{"compound": "cuprite (Cu2O)", "method": "r2SCAN+D4", "cell volume per atom [A^3/atom]": 12.7, "measured": "volume = 12.96 Å³/atom (diffraction)"}
{"compound": "δ-MoN", "space_group": "P63mc, no. 186", "method": "PET-OMat-S (machine-learned potential)", "cell volume per atom [A^3/atom]": 10.1, "measured": "volume = 10.01 Å³/atom (diffraction)"}
{"compound": "Pt2Si", "space_group": "P63/mmc, no. 194", "method": "PET-OMat-S (machine-learned potential)", "cell volume per atom [A^3/atom]": 15.2, "measured": "Pt2Si (I4/mmm): volume = 15.49 Å³/atom (diffraction)"}
{"compound": "WMoO6", "space_group": "P4mm, no. 99", "system": "-2% (001) biaxial strain", "method": "MACE-MPA-0 (machine-learned potential)", "cell volume per atom [A^3/atom]": 14.3}